Calculated properties

formula, symmetry, case, theory, remark, top zone-centre optical mode [cm-1], measured
chalcopyrite BeSnAs2, "I-42d, No. 122", -, DFT (PBEsol), without LO-TO splitting, 532, -
WSSe, -, "two-dimensional crystal, biaxial in-plane strain ε = -0.8%", GFN1-xTB (tight binding), without LO-TO splitting, 426, -
silver palladium bromide Ag2PdBr4, "P4/mmm, No. 123", with the lattice vectors of K2PdBr4, DFT (PBEsol), without LO-TO splitting, 257, -
GaBiO2Te, "I4mm, No. 107", -, MACE-MPA-0 (machine-learned potential), without LO-TO splitting, 528, -
PbSi3C2Ge2, "P3m1, No. 156", -, PET-OMat-S (machine-learned potential), without LO-TO splitting, 705, -
CoSb3, Im-3, -, DFT (PBE), without LO-TO splitting, 258, highest zone-centre phonon = 275 cm⁻¹ (infrared reflectivity)
PdPtSe2S2, -, two-dimensional crystal, DFT (PBEsol), without LO-TO splitting, 423, -
intermetallic CoRhAl2, "P4/mmm, No. 123", -, SevenNet-0 (machine-learned potential), without LO-TO splitting, 351, -
hcp Re, "P63/mmc, No. 194", "+3% (11-20) biaxial strain, out-of-plane dimension fixed", PET-OMat-S (machine-learned potential), without LO-TO splitting, 112, -
MoSTe, "R3m, No. 160", "-2.4% (0001) biaxial strain, out-of-plane dimension fixed", optB88-vdW, without LO-TO splitting, 408, -
MgSiP2, P3m1, on the lattice of MgSiAs2, PET-OMat-S (machine-learned potential), without LO-TO splitting, 465, -
NiAsTe, "Immm, No. 71", -, PET-OMat-S (machine-learned potential), doubtful: it relaxed to a cell whose proportions differ from the given one's by over 8%; without LO-TO splitting, 238, -